Simulation summary

We ran PET-OMat-S (machine-learned potential) on Co2AgPd2Si5 (P4mm, no. 99) and found that its lowest zone-center optical phonon frequency (negative if imaginary) is -52.33 cm-1.

When Te (C2/m, no. 12) is calculated with MS2 (remark: doubtful: the k-mesh, or the interpolation on it, may be too coarse), the DOS near EF (about ±0.4 eV) is 0.443 states/eV per atom.

We ran MACE-MPA-0 (machine-learned potential) on double perovskite Sr2ZnWO6 (P21/c, no. 14) and found that its cell volume per atom is 13 Å³ per atom. Measurements on it find a volume of 12.52 Å³/atom (diffraction).

When dolomite-type BaB2TiO6 (uniaxial strain ∥ [0001]: +2%) is calculated with SevenNet-0 (machine-learned potential), the cell volume per atom is 13 Å³ per atom. In the lab, unstrained BaB2TiO6 (R-3) shows a volume of 11.92 Å³/atom (diffraction).

When Sr2TiVTe6 (P-3m1) is calculated with DFT (r2SCAN), the magnetic moment is 0.2 μ_B/atom.

When beta-quartz SiO2 (uniaxial strain ∥ [1-100]: -1.2%) is calculated with non-SCC DFTB (tight binding), the cell volume per atom is 13 Å³ per atom. In experiments on unstrained SiO2 (P6222), the volume is 13.23 Å³/atom (diffraction).

When Hf2ZrTiO8 (R3m, no. 160) is calculated with hybrid DFT (HSE06), the calculated direct band gap is 3.655 eV.

When delta-MoN (P63mc, no. 186) (uniaxial strain ∥ [0001]: +2%) is calculated with DFT-PBE, the cell volume per atom is 10 Å³ per atom. In the lab, unstrained MoN (P63mc) shows a volume of 10.01 Å³/atom (diffraction).

When simple cubic Sn is calculated with DFT-PBE, the cell volume per atom is 29 Å³ per atom. Experimentally, Sn (I41/amd) has a volume of 27.05 Å³/atom (diffraction).

When Si7Ge3Sn4 (Imm2, no. 44) (uniaxial strain ∥ [010]: +1%) is calculated with PET-OMat-S (machine-learned potential), the cell volume per atom is 25 Å³ per atom.

When Ca2OCl2 (Cmmm) is calculated with mBJ, the CBM effective mass is 1.15 m_0.

We ran PBE+D3(BJ) on HgBr (I41/amd, no. 141) and found that its DOS near EF (about ±0.2 eV) is 0.638 states/eV per atom.

When Ru4Pt (I4/mmm, no. 139) is calculated with PET-OMat-S (machine-learned potential), the ΔHf is 0.0 eV atom⁻¹.

When Co2GeSi (P21, no. 4) (sheared by +3.6% between the [010] and [100] axes) is calculated with MACE-MPA-0 (machine-learned potential), the E_strain is 5.309 meV atom⁻¹ and the shear stress σs is 4.085 GPa.

When HfWO4 (Pc) (+6.75% shear strain between [001] and [010]) is calculated with PET-OMAD-S (machine-learned potential), the E_strain is 14.16 meV atom⁻¹ and the shear stress σs is 7.258 GPa.

We ran MACE-MPA-0 (machine-learned potential) on HfSn2PtSe8 (C2/m, no. 12) and found that its bulk elastic modulus is 26 GPa.

We ran DFT (r2SCAN) on Sn2Si4C5Ge (Cm) (+6.75% shear strain between [010] and [100]) and found that its E_strain is 18.71 meV atom⁻¹ and its shear stress σs is 6.516 GPa.

When Sr4PtO6 (R-3c, no. 167) (uniaxial strain ∥ [1-100]: -2%) is calculated with SevenNet-0 (machine-learned potential), the cell volume per atom is 15 Å³ per atom. In the lab, unstrained Sr4PtO6 (R-3c) shows a volume of 14.81 Å³/atom (diffraction).

When a sheet of CuI (+1.5% uniaxial strain in its plane, at right angles to a shortest lattice vector) is calculated with PET-OMat-S (machine-learned potential), the E_strain is 0.902 meV atom⁻¹ and the in-plane uniaxial stress (+ tensile, − compressive) is 0.450 N/m.

When Ge5SiN8 (F-43m, no. 216) (+1.5% strain along the [001] axis, no transverse cell relaxation) is calculated with DFT-PBE, the E_strain is 2.505 meV atom⁻¹ and the uniaxial normal stress (compression negative) is 5.402 GPa.

When In3ScO6 (R32) is calculated with MACE-MPA-0 (machine-learned potential), the bulk elastic modulus is 157 GPa.

When Ga3Al3Sb5P (P3m1) is calculated with PET-OMat-S (machine-learned potential), the lowest zone-center optical phonon frequency (negative if imaginary) is 30.57 cm-1.

We ran HSE06@PBE on Cs2MoNaF6 (Fm-3m, no. 225) (+1.2% biaxial strain parallel to (111)) and found that its maximum atom-resolved spin moment is 2.462 μ_B.

We ran PBE+D4 on ZnGa2S4 (Aem2, no. 39) and found that its cell volume per atom is 20 Å³ per atom.